Simulation summary

(11-20) rhombohedral Y3N2 surface (R-3m), t_film = 3.5 Å
functional: r²SCAN
mean nearest-neighbour distance: 2.185 Å
film thickness (nucleus to nucleus): 1.854 Å
shortest interatomic distance d_min: 2.162 Å

TiSiO4, (010) surface slab, ~9 Å thick, indexed on the ordered crystal's axes
functional: PBEsol
electron affinity (EA): 5.5 eV

cubic Ni4RhHf (F-43m)
functional: r²SCAN
average DOS within approximately ±0.4 eV of the Fermi level: 1.254 states/eV per atom

(11-20) rhombohedral Hf2MgC surface (R3m), t_film = 8.1 Å
functional: HISS
calculated energy gap: 0.0 eV

(001) orthorhombic TaZr2Ge6 surface (C222), t_film = 13.9 Å
functional: HSE06
electron work function: 3.6 eV

tetragonal CoCaB (P4/nmm)
functional: r²SCAN
cell volume per atom: 17 Å³ per atom

trigonal Zr2HfPb3O9 (P3m1), Sn_Pb center (site 3 of 3), 1 in every 9 substituted
functional: optB88-vdW
remark: doubtful: it includes the strain energy of another functional's geometry
ΔE_sub: 0.2 eV

ilmenite-type TiMgO3, Gd_Ti center, 1 in every 8 substituted
functional: r²SCAN
M_tot per cell: 6 μ_B
maximum site-projected spin moment: 6.681 μ_B

tetragonal SiGeC2 (P-4m2)
functional: N12-SX
calculated energy gap: 2.3 eV

(100) tetragonal MoTiN surface (P4/nmm), t_film = 4.6 Å
functional: PET-MAD-S 1.6 (machine-learned potential)
surface formation energy: 3.3 J/m2

monoclinic YBaF5 (C2/c)
functional: EV93
calculated largest energy gap near the Fermi level: 7.872 eV
calculated HOMO-LUMO gap: 7.872 eV

PdNi2Sn (P4/mmm)
functional: HSE06
ΔEf: -0.3 eV atom⁻¹

tetragonal BiSc4Te3 (I4/mmm), In_Bi center, 1 in every 4 substituted
functional: HISS
average DOS within approximately ±0.4 eV of the Fermi level: 0.460 states/eV per atom

Ir2RhCoAl4 (R-3m)
functional: vdW-DF3-opt2
average DOS within approximately ±0.4 eV of the Fermi level: 0.375 states/eV per atom

(11-20) trigonal HgCdS2 surface (P3m1), t_film = 8.3 Å
functional: HSE06
calculated energy gap: 2.3 eV

Li2AlGaTe4 (I-4)
functional: PET-MAD-S 1.6 (machine-learned potential)
B0: 28 GPa

(010) monoclinic CdMgSSe surface (Cm), t_film = 6.3 Å
functional: r²SCAN
surface formation energy: 0.5 J/m2

Y5LuRu4Ni2 (I4/mmm)
functional: PBEsol
B0: 115 GPa

LaPtAs (P63/mmc), neutral Pt-on-As antisite, 36-atom cell
functional: HSE06
average DOS within approximately ±0.4 eV of the Fermi level: 0.206 states/eV per atom

monoclinic Cu2LiNa3As2 (Pm)
functional: PET-MAD-S 1.6 (machine-learned potential)
shear modulus (VRH average): 17.78 GPa
isotropic Young's modulus in the Voigt–Reuss–Hill (VRH) scheme: 45.03 GPa
maximum phonon frequency at Γ (simulation cell): 295.9 cm⁻¹
excess enthalpy over a mechanical mixture of Cmcm Na2CuAs and Cmcm Li2CuAs: 18.79 meV per atom
νH: 0.266
longitudinal sound velocity vl (polycrystalline): 3.860 km/s

RuBiAs (P21/c)
functional: r²SCAN
lattice parameter a: 6.483 Å
lattice parameter b: 6.458 Å
lattice parameter c: 6.552 Å
calculated density: 10.03 g cm⁻³
mean nearest-neighbour distance: 2.515 Å
angle between the a and c axes of the conventional cell: 111.7 degrees

cubic PdRuAs (F-43m)
functional: HSEsol+SOC
calculated energy gap: 0.0 eV

tetragonal BaHCl (P4/nmm)
functional: HSE06
cell volume per atom: 23 Å³ per atom
experiment: volume = 23.29 Å³/atom (diffraction)

La3NiInSbS6 (P1), close pair
functional: r²SCAN
remark: not the ground state
minimum Sb–Sb separation: 2.813 Å

SnSi3 (Pmmn), (100) surface, 8.1 Å film, hydrogen-capped
functional: r²SCAN
electron affinity (EA): 3.4 eV

tetragonal AgTa8 (I4/mmm)
functional: PBEsol
lowest optical phonon frequency at Γ (imaginary shown as negative): 82.56 cm⁻¹

(101) scheelite WCaO4 surface, t_film = 9.5 Å
functional: r²SCAN
calculated minimum direct energy gap: 4.829 eV

(10-11) rhombohedral Al4Pt2Ti surface (R-3m), t_film = 10.9 Å
functional: HSE06
calculated energy gap: 0.0 eV

orthorhombic ZnHgBeTe3 (Imm2)
functional: PBEsol
ΔEf: -0.3 eV atom⁻¹

tetragonal GaZn3Ca2Ge4 (P-4m2), C_i^0 center, relative to the pure elements, supercell of 30 atoms
functional: optPBE-vdW
remark: doubtful: it includes the strain energy of another functional's geometry
energy of formation: 2.7 eV

(101) tetragonal InAu2Mg3 surface (P4/mmm), t_film = 9.5 Å
functional: r²SCAN
electron work function: 3.9 eV

TiRhCuSn (F-43m), (110) surface, 8.8 Å film
functional: TM
remark: doubtful: it includes the strain energy of another functional's geometry
surface formation energy: 1.9 J/m2